Simulation summary

Q: What does r2SCAN, from the Fermi surface give for cubic ZrNb2W (space group Fm-3m, No. 225)?
A: The mean plasma frequency is 7.70 eV.

Task: estimate the r²SCAN result for monoclinic ordered AgGaTe0.5S1.5 (space group C2, No. 5).
Answer: lattice thermal conductivity along the most conductive direction at 300 K (BTE, r2SCAN) 0.70 W/(m·K)

Q: What does PBEsol give for Hf2AlN MAX phase?
A: The formation enthalpy is -1.16 eV/atom.

Measurements on MgSiO3 (Pbca) find an electronic permittivity of 2.69 (along b, 60 K, polarised infrared reflectance).
Task: estimate the r²SCAN result for MgSiO3 (space group P-1).
Answer: optical permittivity ε_opt 2.77, lowest optic-mode frequency ω_opt,min 96 cm^-1, maximum phonon frequency ω_max at Γ (with NAC) 1174 cm^-1 and Pekar factor 1/ε_∞ − 1/ε_0 0.265

Q: What does Boltzmann equation in r2SCAN give for orthorhombic Sc2TeSe2 (space group Immm, No. 71)?
A: The r2SCAN BTE coherent share of κ_lat at 300 K is 2.11 %, the κ_ph anisotropy ratio (max/min, 300 K, r2SCAN-BTE) is 1.62, the 300 K lattice thermal conductivity (LTC) in the lowest-κ direction from r2SCAN Boltzmann transport calculations is 4.44 W/(m·K), the mean relative phonon linewidth at 300 K (BTE, r2SCAN) is 2.11 % and the κ_l,avg (300 K, phonon BTE, r2SCAN) is 6.10 W/(m·K).

Task: estimate the Boltzmann equation in r2SCAN result for TlAs (space group F-43m).
Answer: r2SCAN BTE coherent share of κ_lat at 300 K 1.00 % and mean relative phonon linewidth at 300 K (BTE, r2SCAN) 0.80 %

Task: estimate the r²SCAN result for an orthorhombic MgFeGaO4(103) slab (space group Imma, No. 74) (remark: may be polar).
Answer: E_surf 1.50 J/m^2

Task: estimate the r²SCAN result for the (221) face of cubic uranium trisilicide (USi3) (space group Pm-3m, No. 221).
Answer: work function Φ 3.82 eV

Task: estimate the HSE06, on the structure from r2SCAN+rVV10, of the electrons alone, at long wavelengths result for rhombohedral Sn2SeBr2 (space group R-3m, No. 166).
Answer: birefringence Δn calculated with HSE06 0.690 and n (HSE06) 2.864

Q: What does r²SCAN give for tetragonal Ag2CuSbSe4 (space group I-4, No. 82)?
A: The magnetization M is 0.00 μB per atom.

Task: estimate the r²SCAN result for Ag2BeGeSe4 (space group I-4).
Answer: mean atomic volume 23.0 Å^3/atom

Q: What does Boltzmann equation in r2SCAN, with O's mass set to 160 give for ScAlCO (space group P63mc) (temperature: 300, mass of: O, mass: 160.0)?
A: The κ_l,avg (300 K, BTE, r2SCAN, mass of one element modified) is 15.97 W/(m·K), the maximum directional κ_L at 300 K from the r2SCAN phonon Boltzmann transport equation with one element's mass modified is 16.35 W/(m·K), the smallest principal component of the lattice thermal conductivity tensor at 300 K from the Boltzmann transport equation with r²SCAN and a modified mass for one element is 15.78 W/(m·K), the κ_L,max/κ_L,min at 300 K (r²SCAN, BTE, mass of one element modified) is 1.04, the mean phonon thermal conductivity of the isotopically pure crystal at 300 K from the Boltzmann transport equation in r2SCAN, with the mass of one element altered is 16.03 W/(m·K) and the r²SCAN BTE mode-averaged phonon linewidth normalized by frequency at 300 K with mass substitution on one element is 1.44 %.

Task: estimate the r²SCAN result for hexagonal LaIr (space group P63/mmc, No. 194).
Answer: second-largest principal plasma energy ħω_p as a fraction of the largest 0.89, solar absorptance α_s (flat surface) 51 %, light transmittance τ_v of a layer of thickness 10 nm under daylight illumination 25 %, −Re(ε)/Im(ε) at a wavelength of 633 nm 0.00, reflectance at 633 nm 42 % and absolute reflectance anisotropy between polarizations at 633 nm 0 points

Q: What does r²SCAN give for A15 Nb3In?
A: The Fermi velocity (RMS average) is 2.68 10⁵ m/s, the plasma energy along the a direction is 4.13 eV, the ħω_p,b is 4.13 eV and the plasma frequency for light polarized along c is 4.13 eV.

Task: estimate the the Bethe-Salpeter equation for an X-ray absorption spectrum (on r2SCAN's bands) result for monoclinic Y2ZrO5 (space group C2/c, No. 15) (remark: at one of O's 3 sites).
Answer: Bethe–Salpeter O 1s photoabsorption cross section at the lowest-energy peak 1.68 Mb

Task: estimate the r²SCAN result for a tetragonal ZnBeTe2(112) slab (space group P-4m2, No. 115).
Answer: ionisation energy 5.45 eV

Q: What does phonons alone in r2SCAN, at 300 K give for hexagonal Er5Si3 (space group P63/mcm, No. 193)?
A: The r2SCAN electron mean free path at 300 K, including any spin-orbit correction is 3.9 nm and the ρ_ph(300 K) from r2SCAN with any SOC correction is 110.09 μΩ-cm.

Q: What does HSE06 give for tetragonal Ag2HgSnTe4 (space group I-42m, No. 121) (temperature: 300) (remark: k-mesh untested)?
A: The HSE06 BTE lattice thermal conductivity κ_L in the best-conducting direction at 300 K is 1.20 W/(m·K), the mean lattice contribution to the thermal conductivity at 300 K with all elements monoisotopic (Boltzmann equation, HSE06) is 1.19 W/(m·K), the 300 K lattice thermal conductivity (LTC) along a from the Peierls–Boltzmann equation using HSE06 is 1.20 W/(m·K), the BTE-calculated LTC along the b axis at 300 K using HSE06 is 1.20 W/(m·K) and the c-axis κ_l at T = 300 K obtained by solving the BTE at the HSE06 level is 1.15 W/(m·K).

Task: estimate the r2SCAN+U result for perovskite MnVO3 (remark: without LO-TO splitting).
Answer: highest phonon wavenumber at q = 0 (without LO–TO splitting) 740 cm^-1

Q: What does r2SCANh give for Sc2MoO6 (space group P321)?
A: The mean atomic volume is 11.6 Å^3/atom.

Q: What does r2SCAN+rVV10 give for tetragonal Bi2OSe2 (space group P4/nmm, No. 129)?
A: The rigidity modulus is 25 GPa and the E-modulus is 66 GPa.

Q: What does r²SCAN give for rhombohedral Co8GaGe7 (space group R3, No. 146)?
A: The magnetization M is 0.00 μB per atom.

Q: What does HSE06 give for orthorhombic Lu2CdO4 (space group Pnma, No. 62)?
A: The calculated band gap is 3.37 eV.

Q: What does r²SCAN give for monoclinic TiW2O8 (space group C2/c, No. 15)?
A: The rigidity modulus is 50 GPa and the E-modulus is 132 GPa.

Q: What does Boltzmann equation in r2SCAN give for SnTa2O6 (space group C2/c)?
A: The r2SCAN BTE coherent share of κ_lat at 300 K is 14.46 %, the κ_ph anisotropy ratio (max/min, 300 K, r2SCAN-BTE) is 1.85, the 300 K lattice thermal conductivity (LTC) in the lowest-κ direction from r2SCAN Boltzmann transport calculations is 2.44 W/(m·K), the mean relative phonon linewidth at 300 K (BTE, r2SCAN) is 3.08 % and the average lattice thermal conductivity at 300 K (r2SCAN) is 3.28 W/(m·K).

Q: What does AMSET without the carriers' screening of phonons (r2SCAN's bands fitted to HSE06's, with spin-orbit coupling) give for tetragonal LiZn2GaS4 (space group I-42m, No. 121)?
A: The Fröhlich scattering fraction for holes in the impurity-free crystal at 600 K is 95 %, the p-type power factor anisotropy at 600 K (AMSET, best-axis peak over worst-axis value at the same doping) is 1.0, the p-type PF_max (AMSET, best axis, 600 K) is 14.3 μW/(cm K²), the σ (p = 10¹⁹ cm⁻³, 600 K, AMSET) is 10 S/cm and the μ_p from AMSET at 600 K and 10¹⁹ holes/cm³ is 6 cm2/V·s.

Task: estimate the r²SCAN result for a tetragonal RePd(110) slab (space group P4/mmm, No. 123).
Answer: work function Φ 4.89 eV

Q: What does r2SCAN, with independent particles give for Sr4GaSn3 (space group Amm2)?
A: The film extinction coefficient at 193 nm is 1.66 and the film n at 193 nm is 1.09.

Q: What does r²SCAN give for hexagonal Sr7Au3 (space group P63mc, No. 186)?
A: The magnetization M is 0.00 μB per atom.

Q: What does Meep, on r2SCAN+rVV10 with the gap of HSE06 give for tetragonal CuGaGeS4 (space group I-4, No. 82)?
A: The ER of the wire-grid polarizer (WGP) at 365 nm is 13.5 dB and the WGP transmittance at 365 nm is 77 %.

Task: estimate the vdW-DF-cx result for CaZn2Sb2 (space group P-3m1).
Answer: magnetization M 0.00 μB per atom

Task: estimate the optB86b-vdW result for trigonal Sb2Se (space group P-3m1, No. 164).
Answer: mass per unit volume 6.19 g/cc, energy above the convex hull of competing phases 6 meV atom⁻¹ and density of states at the Fermi level 0.06 per eV per atom